Simulation summary

Formula  Space group  Case  experiment  Functional  Remark  Result
rhombohedral Pt3Ag(11-20) slab  R-3m, #166  4.1 Å film  -  HSE06  -  theoretical band gap 0.00 eV
Zr4MgTi11Ru8  I4mm  -  -  OFR2  -  electronic density of states near the Fermi level (within about 0.4 eV) 0.742 states/eV per atom
monoclinic In3Ga2AlP4Sb2  Cm, #8  -  -  PET-MAD-S 1.6 (machine-learned potential)  -  v_L (polycrystal) 4.631 km s⁻¹; transverse acoustic velocity v_T in polycrystalline form 2.578 km s⁻¹; θ_D^el 289.2 K
Ti3C2Si MAX phase  -  S at the C position, 1 in 16  -  HSE06  -  substitution energy E_sub 0.63 eV
Sn4AsSeS2  P2/m  neutral As-on-Se antisite, 32-atom cell, from the pure elements  -  OFR2  doubtful: it includes the strain energy of another functional's geometry  formation energy 0.81 eV
rhombohedral Zn7S5SeTe  R3m, #160  -  -  HSE06  -  theoretical largest gap near E_F 1.201 eV; theoretical E_gap (HOMO-LUMO) 1.201 eV
rhombohedral CaAu2Al(11-20) slab  R-3m, #166  4.5 Å film  -  r2SCAN  -  mean distance to the closest neighbouring atom 2.644 Å; slab thickness between the outermost nuclei 2.765 Å; min. internuclear distance 2.571 Å
TiBi2  I4/mcm  (101) surface, 8.9 Å film  -  HSE06  doubtful: it includes the strain energy of another functional's geometry  surface formation energy 0.72 J m⁻²
In2S3  I41md  Te substituting for S (2-fold site), 1 in 18  -  r2SCAN  -  lattice constant a 7.339 Å; cell length c 11.50 Å; mean dopant–neighbour distance over the 2 closest atoms 2.717 Å; change in cell volume per atom 0.685 %
Cd5ZnS5Se  Cm  neutral Cd vacancy (site 2 of 5), 36-atom cell, from the pure elements  -  PBEsol+D3(BJ)  doubtful: it includes the strain energy of another functional's geometry  formation energy 4.19 eV
tetragonal SrLa5In4  P4/mmm, #123  -  -  r2SCAN  -  formation energy -0.47 eV atom⁻¹
orthorhombic Ag2TeSe4  Pbam, #55  -  -  r2SCAN  -  electronic density of states near the Fermi level (within about 0.4 eV) 0.409 states/eV per atom
Zr3AuC  Cmcm  -  -  r²SCAN+SOC  -  electronic density of states near the Fermi level (within about 0.2 eV) 0.532 states/eV per atom
tetragonal La2ScGe2  P4/mbm, #127  neutral native Ge interstitial, 30-atom cell, from the pure elements  -  PBEsol  -  formation energy -0.42 eV
trigonal BaSbAs(11-20) slab  P3m1, #156  7.2 Å film  -  rev-vdW-DF2  -  electronic density of states near the Fermi level (within about 0.2 eV) 0.475 states/eV per atom
BaY2NiO5  Immm  (100) surface, 3.7 Å film  -  PBEsol+DMFT  not the ground state  largest persistent d-electron local moment in the paramagnet 1.879 μB; max. d-shell μ_inst 1.918 μB
tetragonal ScPt6Zn  P4/mmm, #123  -  -  v2-sregTM  -  electronic density of states near the Fermi level (within about 0.4 eV) 0.685 states/eV per atom
bct Sn  I4/mmm  -  volume = 29.51 Å³/atom (diffraction)  SevenNet-l3i5 (machine-learned potential)  -  volume per atom 28.1 Å³ per atom
tetragonal MgScZr  P4/nmm, #129  -  -  PBEsol  -  minimum optical phonon frequency ω_min at the Γ point (imaginary modes negative) 72.37 cm^-1
trigonal Ba5Nb4O15  P-3m1, #164  Ru at the Nb position (6-fold site), 1 in 4  -  r2SCAN  doubtful  highest spin moment of any atom 1.682 μB
BSe  R-3m  sheet, 4 layers  -  r²SCAN+rVV10  -  cleavage energy E_cl 0.29 J m⁻²
orthorhombic GaAl2PSb2(1 0 0) slab  Imm2, #44  6.3 Å film  -  HSE06  -  theoretical min. direct gap 0.980 eV
rhombohedral LiSc2NbO6  R3, #146  -  -  HSE06  -  theoretical largest gap near E_F 5.530 eV; theoretical E_gap (HOMO-LUMO) 5.530 eV
L12 PdCu3  Pm-3m  Cr substituting for Cu, 1 in 24  -  PBEsol  -  substitution energy E_sub 0.76 eV
monoclinic HZO(0 1 0) slab  Pc, #7  5.0 Å film  -  MACE-MPA-0 (machine-learned potential)  -  surface formation energy 1.30 J m⁻²
cubic AuInSn(1 1 0) slab  F-43m, #216  9.3 Å film  -  SCAN+rVV10  doubtful: it includes the strain energy of another functional's geometry  surface formation energy 0.68 J m⁻²
monoclinic Cd2Zn3S3Se2  Cm, #8  neutral S monovacancy (next to 1 Cd and 3 Zn), 30-atom cell, from the pure elements  -  PBEsol  -  formation energy 3.20 eV
Ba3Cu2Si4  C2/m  -  -  LDA  -  formation energy -0.43 eV atom⁻¹
trigonal cesium hexachlorostannate(10-10) slab  P-3m1, #164  6.2 Å film  -  LDA  -  CBM depth below vacuum 3.47 eV
NbW3S7Se  Cm  sheet, 1 layer  -  r²SCAN+D3(BJ)  -  mean distance to the closest neighbouring atom 2.419 Å; thickness excluding van der Waals radii 3.305 Å; lattice constant a 3.238 Å; lattice parameter b 11.22 Å
tetragonal Ti2Ge(0 0 1) slab  I4/mmm, #139  21.4 Å film  -  HSE06  -  E_vac − E_F 3.66 eV
trigonal barium metatantalate(11-20) slab  P-31m, #162  10.7 Å film  -  r2SCAN  -  CBM depth below vacuum 2.89 eV